GeO2 (P-31m); r2SCAN meta-GGA; average volume per atom: 9.1 Å3/atom; vs experimental value: GeO2 (P42/mnm): volume = 9.26 Å³/atom (diffraction)
BaAgPb (P-6m2); r2SCAN meta-GGA; average volume per atom: 32.1 Å3/atom
ZrTe3Cl6 (P2); HSE06+D3; average volume per atom: 28.8 Å3/atom
KTlAl2Te4 (Cc); r2SCAN meta-GGA; average volume per atom: 35.5 Å3/atom